Calculated properties

formula; space group; system; theory; remark; result; expt.
Si8C7Ge; Pmm2; B-on-C substitution (site 2 of 5), sublattice concentration 1/14; GFN1-xTB (tight binding); -; near-Fermi-level density of states (DOS, window half-width ≈ 0.4 eV) 0.039 states/eV per atom; -
CuCo3; Pmmn; -; PBEsol; -; E_form 0.1 eV/atom; -
ZrGeO4 (zirconium germanate); I41/a; (101) surface plane, 13.3 Å slab; PBEsol; -; E_vac − E_CBM 2.7 eV; -
Pt5Cu; P4/mmm; (110) surface, 7.8 Å film; r2SCAN; -; "nearest-neighbor distance averaged over all atoms 2.662 Å; height difference between the highest and lowest nuclei in the film 5.798 Å; minimum interatomic distance 2.597 Å"; -
NaNdTiO4; P4/nmm; -; AK13; -; maximum local spin moment 2.780 Bohr magnetons; -
CoAgRb2Cl6; Fm-3m; S-on-Cl substitution, sublattice concentration 1/24; MS1; doubtful: it includes the strain energy of another functional's geometry; energy of substitution 3.5 eV; -
Ga8Te3S5; P1; -; CAM-B3LYP; -; "computed widest gap in the density of states around EF 3.603 eV; computed electronic gap between occupied and empty levels 3.603 eV"; -
Ni3Bi2Te2; -; (001) film, about 12 Å thick (on the ordered crystal's own axes), with Sb for the outermost Bi; HSE06; -; E_vac − EF 4.8 eV; -
TiCoPtGa; R3m; -; PBEsol; -; "near-Fermi-level density of states (DOS, window half-width ≈ 0.4 eV) 0.518 states/eV per atom; maximum local spin moment 1.263 Bohr magnetons"; -
(100) Cu2BeBr4 surface; I-42m; 11.2 Å slab; HSE06; -; computed minimum direct band gap 3.916 eV; -
double perovskite OsFeCa2O6; -; neutral F at an interstitial site, cell size N_atoms = 40; HSE06; doubtful; "computed widest gap in the density of states around EF 0.796 eV; computed electronic gap between occupied and empty levels 0.796 eV; net spin magnetisation per cell 9 Bohr magnetons; maximum local spin moment 4.163 Bohr magnetons"; undoped OsFeCa2O6 (P21/c): band gap 1.2 eV
Ti2Fe; I4/mmm; (110) surface, 8.3 Å film; r2SCAN; -; E_vac − EF 4.1 eV; -
(11-20) 2H-aluminum phosphide surface; -; 15.4 Å slab; LDA; -; ionization energy 5.8 eV; -
avogadrite (potassium tetrafluoroborate); Pnma; (100) surface plane, 13.0 Å slab; PBEsol; -; ionization energy 8.0 eV; -
ZnTa2O6; P42/mnm; Te substituting for Ta, 1 in 8; r2SCAN; -; "lattice constant a 4.743 Å; c-axis lattice parameter 9.269 Å; average bond length at the dopant site (6 nearest neighbors) 2.034 Å; ΔV/V (per-atom volumes) 0.511 %"; -
IrSb2; P21/c; -; r2SCAN; -; E_form -0.5 eV/atom; -
Cd7S3SeTe3; R3m; neutral Te vacancy (site 3 of 3), 42-atom supercell, referenced to the pure elements; PBEsol; -; ΔEf 2.0 eV; -
Sc3Zr5N8; R-3m; neutral Sc vacancy, 32-atom cell; HSEsol; -; near-Fermi-level density of states (DOS, window half-width ≈ 0.4 eV) 0.180 states/eV per atom; -
HfCo2Si2; I4/mmm; Bi-on-Si substitution, 25% Bi-doped; LDA; -; "near-Fermi-level density of states (DOS, window half-width ≈ 0.4 eV) 0.724 states/eV per atom; net spin magnetisation per cell 0.000 Bohr magnetons; maximum local spin moment 0.000 Bohr magnetons"; -
AuNa3K2O4; C2/m; neutral K self-interstitial, 30-atom supercell, referenced to the pure elements; vdW-DF2; doubtful: it includes the strain energy of another functional's geometry; ΔEf 1.4 eV; -
WTi2VC4; P-1; Zr substituting for W, 1 in 4; HSE06; -; near-Fermi-level density of states (DOS, window half-width ≈ 0.4 eV) 0.298 states/eV per atom; -
NaPdTl2F6; I4/mmm; (100) surface, 5.9 Å film; PBEsol; -; near-Fermi-level density of states (DOS, window half-width ≈ 0.2 eV) 0.508 states/eV per atom; -
Zn4Cu3Ti; P4/mmm; Li-on-Cu substitution (site 3 of 3), sublattice concentration 1/12; PBEsol; -; energy of substitution -0.4 eV; -
Al3GaAs2Sb2; P-4m2; neutral Ga self-interstitial, 32-atom supercell, referenced to the pure elements; LDA; doubtful: it includes the strain energy of another functional's geometry; ΔEf 1.8 eV; -
RhNb3; Pm-3n; Au-on-Rh substitution, 12.5% Au-doped; r2SCAN; -; "lattice constant a 5.157 Å; average bond length at the dopant site (12 nearest neighbors) 2.917 Å; ΔV/V (per-atom volumes) 0.569 %"; -
TeSe2; C2; -; GW (G0W0@r²SCAN); -; "computed widest gap in the density of states around EF 1.192 eV; computed electronic gap between occupied and empty levels 1.192 eV"; -
Ni2RhFe; P4/mmm; neutral antisite Rh on the Fe sublattice, cell size N_atoms = 32; r2SCAN; -; "average outward breathing displacement of the defect's nearest neighbours 0.011 Å; largest displacement magnitude among host-lattice atoms 0.037 Å"; -
(100) Al5ZrSc2 surface; I4/mmm; 6.1 Å slab; HSE06; -; E_vac − EF 3.9 eV; -
GaCuAu4; Cmmm; -; HSE06; doubtful: it includes the strain energy of another functional's geometry; E_form -0.1 eV/atom; -
(10-10) Ga2Cu3Mg surface; P63/mmc; 3.6 Å slab; r²SCAN+rVV10; doubtful: it includes the strain energy of another functional's geometry; surface energy γ 1.5 J m⁻²; -
(110) Ni2Co5Fe2Si surface; P4/mmm; 5.2 Å slab; PBEsol; -; net magnetic moment μ 1.3 μ_B/atom; -
(100) Ni8Pt2Fe surface; C2/m; 6.2 Å slab; PBEsol+DMFT; -; "largest paramagnetic-state d-shell local moment at long times 2.612 Bohr magnetons; max. instantaneous d moment 2.815 Bohr magnetons"; -